First-principles data

formula  symmetry  case  expt.  method  orientation-averaged phonon thermal conductivity at 300 K calculated with the HSE06 hybrid functional [W m⁻¹ K⁻¹]  lattice thermal conductivity along the least conductive direction at 300 K (BTE, HSE06) [W m⁻¹ K⁻¹]  lattice thermal conductivity anisotropy ratio κ$_{max}$/κ$_{min}$ at 300 K (BTE, HSE06)  mean relative phonon linewidth at 300 K (BTE, HSE06) [%]  proportion of lattice thermal conductivity due to interband phonon tunnelling at 300 K (Boltzmann transport, HSE06) [%]
cubic KTaO$_3$  -  temperature: 300  thermal conductivity = 13.1 W/(m K) (300 K)  Boltzmann equation in the hybrid HSE06  6.4  6.43  1.00  4.74  9.98
HgBe$_5$I$_{12}$  C2  temperature: 300  -  Boltzmann equation in the hybrid HSE06  0.27  0.21  1.81  4.70  34.00